First-principles data

compound; symmetry; case; theory; result; observed
intermetallic Al2Mo; P-3m1; -; PET-OMAD-S (machine-learned potential); "C44 79.70 GPa; ν_VRH 0.285; longitudinal wave speed cL in a polycrystal 6.825 km s⁻¹; S-wave velocity of the polycrystalline material 3.743 km s⁻¹; Debye temperature from elastic wave velocities 504.9 K"; -
CdMg3O4 (cadmium magnesium oxide); P3m1; -; PET-OMat-S (machine-learned potential); "C44 38.73 GPa; ν_VRH 0.333; longitudinal wave speed cL in a polycrystal 6.399 km s⁻¹; S-wave velocity of the polycrystalline material 3.204 km s⁻¹; Debye temperature from elastic wave velocities 450.8 K"; -
Ga2S3 (gallium sesquisulfide); P-3m1; -; PET-OMat-S+D3(BJ) (machine-learned potential); "C44 20.49 GPa; ν_VRH 0.251"; -
SnSi7 (tin silicide); P-4m2; with the lattice vectors of GeSi7; GGA-PBEsol; "C44 62.94 GPa; ν_VRH 0.295; longitudinal wave speed cL in a polycrystal 7.378 km s⁻¹; S-wave velocity of the polycrystalline material 3.977 km s⁻¹; Debye temperature from elastic wave velocities 483.4 K"; -
intermetallic LaFe5; P6/mmm; -; PET-OMat-S (machine-learned potential); "C44 52.13 GPa; ν_VRH 0.292; longitudinal wave speed cL in a polycrystal 4.467 km s⁻¹; S-wave velocity of the polycrystalline material 2.421 km s⁻¹; Debye temperature from elastic wave velocities 323.1 K"; -
K5AgTe3; P-62m; -; SevenNet-l3i5 (machine-learned potential); "C44 1.92 GPa; ν_VRH 0.291; longitudinal wave speed cL in a polycrystal 2.069 km s⁻¹; S-wave velocity of the polycrystalline material 1.124 km s⁻¹; Debye temperature from elastic wave velocities 104.2 K"; -
RuNiSi4; R-3m; -; SevenNet-0 (machine-learned potential); "C44 7.64 GPa; ν_VRH 0.488; longitudinal wave speed cL in a polycrystal 5.245 km s⁻¹; S-wave velocity of the polycrystalline material 0.806 km s⁻¹; Debye temperature from elastic wave velocities 113.1 K"; -
Ga3P2As; P3m1; -; GFN1-xTB (tight binding); C44 32.20 GPa; -
AsSb3STe5; R3m; -; MACE-MPA-0+D3(BJ) (machine-learned potential); C44 27.43 GPa; -
Au (gold); Fm-3m; -; WC; "C44 35.19 GPa; ν_VRH 0.435; longitudinal wave speed cL in a polycrystal 3.286 km s⁻¹; S-wave velocity of the polycrystalline material 1.114 km s⁻¹; Debye temperature from elastic wave velocities 146.3 K"; C44 = 42.4 GPa (cubic, 298 K), Poisson's ratio = 0.43, longitudinal speed of sound = 3240 m/s (293 K, hard-drawn), transverse speed of sound = 1.2 km/s (approximate), Debye temperature = 165 K (fcc, 0 K, calorimetric)
B2 YZn; -; -; GGA-PBE; "C44 43.28 GPa; intraband plasma frequency ωp (isotropic average) 4.154 eV; product of resistivity and electron mean free path, averaged over directions 10.77 10⁻¹⁶ Ω m²; ν_VRH 0.268; longitudinal wave speed cL in a polycrystal 4.317 km s⁻¹; S-wave velocity of the polycrystalline material 2.429 km s⁻¹"; C44 = 47.3 GPa (single crystal, single-crystal measurement)
Cd5Se4Te; I-4m2; -; PET-MAD-S 1.6 (machine-learned potential); "C44 22.00 GPa; ν_VRH 0.346; longitudinal wave speed cL in a polycrystal 3.447 km s⁻¹; S-wave velocity of the polycrystalline material 1.673 km s⁻¹; Debye temperature from elastic wave velocities 180.0 K"; -